{"formula": "BaScPt2Bi2 intermetallic", "sg": "P3m1", "case": "element: Pt", "xc": "r²SCAN, initial state alone", "mean Pt 4f7/2 core-electron binding energy (CEBE) neglecting final-state effects [eV]": 70.57, "initial-state ΔE_B of Pt 4f7/2 (max − min over sites) [eV]": 0.91}
{"formula": "HfN2SeZr", "sg": "P-6m2", "xc": "DFT (r2SCAN)", "magnetization M [μB/atom]": 0.00}
{"formula": "layered lithium manganese(III) oxide", "xc": "r²SCAN+U", "mean atomic volume [A^3/atom]": 9.2, "measured": "LiMnO2 (Pmmn): volume 9.24 Å³/atom (diffraction)"}
{"formula": "F2OP2Si", "sg": "P1", "case": "gap: HSE06, wavelength: 589, thickness: 500", "xc": "r²SCAN+rVV10", "calculated Kane energy parameter of the lowest vertical band-to-band transition [eV]": 2.25}